{"formula": "lutetium copper oxide LuCuO₂", "sg": "P6₃/mmc", "xc": "HSE06", "computed smallest direct gap [eV]": 4.13}
{"formula": "potassium tantalum oxide KTaO₃", "sg": "Pm3̄m", "experiment": "smallest direct gap = 4.35 eV (single crystal, spectroscopic ellipsometry)", "xc": "HSE06", "computed smallest direct gap [eV]": 4.25}
{"formula": "LiBaTaO4", "sg": "I-4", "xc": "HSE06", "computed smallest direct gap [eV]": 6.39, "ρ_calc [g/cc]": 5.53, "ΔE vs. competing phases [meV/atom]": 77}
{"formula": "zinc manganese chromium oxide ZnMnCrO₄", "sg": "P4₃", "xc": "HSE06", "computed smallest direct gap [eV]": 2.56}